{"formula": "berndtite (tin(IV) sulfide)", "sg": "P3̄m1", "xc": "MS2", "incompressibility [GPa]": 20, "observed": "bulk modulus = 27.9 GPa"}
{"formula": "double perovskite Sr₂CaWO₆", "sg": "P2₁/c", "case": "at the r2SCAN geometry", "xc": "HISS", "calculated energy band gap [eV]": 5.37, "observed": "band gap = 3.51 eV (double perovskite, powder, optical gap quoted from earlier work)"}